DFT results

With PBEsol, we obtain for LaSrPSe (#160) an elastic Debye temperature of 291.6 K.
With PBEsol, we obtain for AuLiH2 (#166) (uniaxial strain ∥ [11-20]: -2%) a volume of 9.9 Å³ per atom.
Calculations on AuAgN4Te2 (#2) with HSE06+D3(BJ) yield a calculated band gap of 0.77 eV.
Calculations on Ti2TaNbCu8 (C2/m) (-2% biaxial strain in the (010) plane) with PBEsol yield a lowest optical phonon at the zone centre (negative if imaginary) of 86.09 cm⁻¹.
Calculations on Pt3Pd3Nb2 (#21) with PBEsol yield a longitudinal speed of sound in a polycrystal of 5.175 km/s, a transverse speed of sound in a polycrystal of 2.694 km/s and an elastic Debye temperature of 362.4 K.
Calculations on Li2Ba2ZrS5 (C2/m) with evGW0@r2SCAN yield a calculated band gap of 2.49 eV.
Calculations on YCsSTe (#160) with HISS yield a volume of 33.7 Å³ per atom.
With PBEsol, we obtain for RhNbSi (#216) a volume of 16.6 Å³ per atom. As measured, RhNbSi (Pnma) has a volume of 14.48 Å³/atom (diffraction).
With r²SCAN, we obtain for MgHg3ZnS5 (R3m) a lowest optical phonon at the zone centre (negative if imaginary) of 18.24 cm⁻¹.
With LDA, we obtain for 1T-palladium disulfide (#164) (keeping the PdSe2 lattice) a lowest optical phonon at the zone centre (negative if imaginary) of 218.8 cm⁻¹.
Calculations on Al2CuLiSe4 (#82) with vdW-DF2 yield a lowest optical phonon at the zone centre (negative if imaginary) of 64.75 cm⁻¹.
With PBEsol, we obtain for CdZn3Be2SeS3Te2 (#1) (remark: doubtful) a hole mass (harmonic mean over directions) of 0.496 m_e.
With SevenNet-l3i5 (machine-learned potential), we obtain for Al2In4AsPSb4 (#5) (at 1 gigapascals) a volume of 30.6 Å³ per atom.
Calculations on carbon diselenide (#64) (at 1.5 gigapascals) with PET-OMAD-S+D3(BJ) (machine-learned potential) (remark: doubtful: it relaxed to a cell whose proportions differ from the given one's by over 8%; without LO-TO splitting) yield a top optical phonon of 1268 cm⁻¹.
With PBEsol, we obtain for SnAu2Sb (#166) an elastic Debye temperature of 142.8 K.
With SevenNet-0 (machine-learned potential), we obtain for BiSc2NaO6 (#146) a shear modulus (Hill average) of 47.60 GPa, a Young's modulus (Hill average) of 124.8 GPa, an elastic constant C11 of 188.0 GPa, an elastic constant C12 of 94.41 GPa, an elastic constant C13 of 69.87 GPa and an elastic constant C33 of 157.8 GPa.
Calculations on titanium monotelluride (#187) with PBEsol yield a volume of 20.4 Å³ per atom. In experiments on TiTe (P63/mmc), the volume is 20.34 Å³/atom (diffraction).
With r2SCAN+rVV10, we obtain for AgCu3Ba2O4 (#12) a volume of 16.7 Å³ per atom.
Calculations on thallium bismuth sulfide (#166) with r²SCAN (remark: doubtful) yield a static permittivity of 104.8.
With r²SCAN, we obtain for Cu2Sr (#191) (keeping the SrZn2 lattice) a resistivity times mean free path, ρλ (in the basal plane) of 13.74 10⁻¹⁶ Ω m² and a resistivity times mean free path, ρλ (along c) of 22.89 10⁻¹⁶ Ω m².
With PBEsol+DMFT, we obtain for NiCu2SiO4 (#10) (uniaxial ε_[001] = +1.6%, ε_⊥ = 0) a largest lasting moment of a d shell in the paramagnet of 1.870 μB and a largest instantaneous moment of a d shell of 1.907 μB.
With vdW-DF3-opt1, we obtain for Ag2PdI6 (#162) an energy of formation of -0.43 eV per atom.
Calculations on Ni3La2Ge (#187) (+0.5% equibiaxial strain in (0001)) with HISS+SOC yield a density of states within about 0.2 eV of the Fermi level of 0.395 states/eV per atom, an energy relative to the unstrained cell of 0.767 meV/atom and a mean in-plane stress, positive in tension of 0.967 GPa.
Calculations on AuSr2As (#225) (keeping the Ca2AuAs lattice) with M06 yield a calculated band gap of 1.19 eV.